Computed values

DFT-PBEsol predicts that PtPdZr<sub>2</sub>GeSi [Pmm2, #25] (at the lattice parameters of Ti<sub>2</sub>PdPtGeSi) has a calculated smallest direct gap of 1.199 eV.
DFT-PBEsol gives LaCd<sub>4</sub>Ca [F-43m, #216] a volume of 24.6 Å³ per atom.
DFT (LDA) gives ScInAl2N4 [I-4] a volume of 12.1 Å³ per atom.
GFN1-xTB (tight binding) predicts that wurtzite SiGe [P63mc] has a shear modulus (Hill average) of 37.86 GPa, a Young's modulus (Hill average) of 97.35 GPa, an energy relative to the Imm2 structure of 25.33 meV/atom, a Poisson's ratio (Hill average) of 0.285 and a Vickers hardness (empirical estimate) of 5.717 GPa.
DFT (LDA) gives tin ditelluride (SnTe<sub>2</sub>) [Fd-3m, #227] ((001)-plane biaxial strain: +3%) a density of states within about 0.4 eV of the Fermi level of 0.647 states/eV per atom and a mean in-plane stress, positive in tension of 0.894 GPa.
DFT-PBEsol predicts that ordered Ge<sub>0.2</sub>Si<sub>0.8</sub>C [Cm, #8] has an energy of formation of 0.32 eV per atom.
r2SCAN+rVV10 gives Al<sub>2</sub>IrTi [I4/mmm, #139] a volume of 14.4 Å³ per atom.
DFT-PBEsol predicts that PdSi [Pm-3m] (at 1.5 GPa) has a lattice constant a of 3.018 Å, a density of 8.126 g/cm³ and a mean distance to the nearest neighbour of 2.614 Å. When PdSi (MnP type, Pnma) at ambient pressure is measured, the density is 7.62 g/cm³ (X-ray density).
PET-OMAD-S (machine-learned potential) predicts that ordered Sn<sub>0.5</sub>Ge<sub>1.5</sub>SiN<sub>4</sub> [Pm, #6] (shear strain of +1.5% between the [010] and [001] directions) has an energy relative to the unstrained cell of 0.434 meV/atom and a shear stress of 0.629 GPa.
PET-OMat-S (machine-learned potential) predicts that ordered W<sub>0.5</sub>Mo<sub>0.5</sub> [Cmmm, #65] ((001)-plane biaxial strain: -1.5%) has an energy relative to the unstrained cell of 10.83 meV/atom and a mean in-plane stress, positive in tension of -7.484 GPa.
rev-vdW-DF2 predicts that GeSb2Se4 [R3m] (remark: doubtful: the gap is so narrow that the bands may be inverted) has a mean electron mass of 0.18 electron masses.
DFT (LDA) gives TaFeSe<sub>4</sub> [P-6m2, #187] a net moment of 0.24 μB per atom.
MACE-MPA-0 (machine-learned potential) predicts that AlGaInN<sub>3</sub> [Imm2, #44] has a lowest optical phonon at the zone centre (negative if imaginary) of -168.8 cm⁻¹.
DFT-PBEsol predicts that YNiPb3 [Cmmm] has a volume of 25.2 Å³ per atom.
PET-OMat-S (machine-learned potential) predicts that bismuth oxide bromide (BiOBr) [Pnma, #62] ((001)-plane biaxial strain: +0.75%) has a volume of 23.4 Å³ per atom. When unstrained BiOBr (P4/nmm) is measured, the volume is 20.64 Å³/atom (diffraction).
DFT (LDA) predicts that a free-standing 2D crystal of Ge<sub>2</sub>P<sub>2</sub>Te (in-plane strain: +2.4%, biaxial) has a work function of 5.14 eV.
DFT-PBEsol gives tellurium dioxide (TeO<sub>2</sub>) [P2<sub>1</sub>2<sub>1</sub>2<sub>1</sub>, #19] a volume of 14.9 Å³ per atom. When it is measured, the volume is 15.23 Å³/atom (diffraction).
DFT-r2SCAN predicts that InBPSb [R3m, #160] has a hole mass (harmonic mean over directions) of 0.159 m_e, a shear modulus (Hill average) of 49.12 GPa, a Young's modulus (Hill average) of 121.4 GPa, an elastic constant C11 of 144.1 GPa and an elastic constant C12 of 38.76 GPa.
r2SCAN+rVV10 predicts that Ga<sub>2</sub>YN<sub>3</sub> [P-3m1, #164] has a hole mass (harmonic mean over directions) of 0.712 m_e.
RPBE predicts that MgMnF4 [Cmmm] (+2% uniaxial strain along [010]) has a volume of 13.1 Å³ per atom.
DFT-PBE gives CuIrGe<sub>2</sub> [Pnnm, #58] a density of states within about 0.2 eV of the Fermi level of 0.397 states/eV per atom.
DFT-PBE gives PbFCl-type CaFI a mean electron mass of 0.67 electron masses.
PET-OMAD-S (machine-learned potential) predicts that Cu<sub>5</sub>Li [P6/mmm, #191] has an energy of formation of 0.07 eV per atom.
DFT-PBEsol gives Os<sub>2</sub>GdSi<sub>2</sub> [I4/mmm, #139] a density of 11.89 g/cm³, a mean distance to the nearest neighbour of 2.543 Å, a lattice constant a of 4.134 Å, a lattice constant c of 9.704 Å and a mean distance from the Os site to its 4 nearest neighbours of 2.385 Å.
DFT-PBEsol gives Nb<sub>4</sub>TiC<sub>2</sub>N<sub>3</sub> [R-3m, #166] (at 5 GPa) (remark: doubtful) a density of states within about 0.2 eV of the Fermi level of 0.373 states/eV per atom.
optB88-vdW predicts that ordered Sc<sub>0.5</sub>Ga<sub>0.5</sub>N [P3m1, #156] has a volume of 13.2 Å³ per atom.
PET-MAD-S 1.6 (machine-learned potential) gives BiK<sub>3</sub>SbCl<sub>9</sub> [P3m1, #156] a lowest optical phonon at the zone centre (negative if imaginary) of -53.30 cm⁻¹.
PET-OMAD-S (machine-learned potential) gives NbPbS2 [P63/mmc] a volume of 21.3 Å³ per atom.
DFT (LDA) gives Zr<sub>3</sub>SiO<sub>8</sub> [Immm, #71] (at the lattice parameters of Sn<sub>3</sub>SiO<sub>8</sub>) a calculated band gap of 2.49 eV.
DFT-r2SCAN gives Al<sub>2</sub>AgCo [P4/mmm, #123] (ferromagnetic order) a volume of 13.8 Å³ per atom.
DFT-r2SCAN gives ZrYNO<sub>2</sub> [Pmma, #51] a mean electron mass of 0.47 electron masses.
DFT-r2SCAN gives CuRh [Pm-3m, #221] (at 12 GPa) a density of states within about 0.2 eV of the Fermi level of 1.925 states/eV per atom and a mean Fermi velocity of 2.789 10⁵ m/s.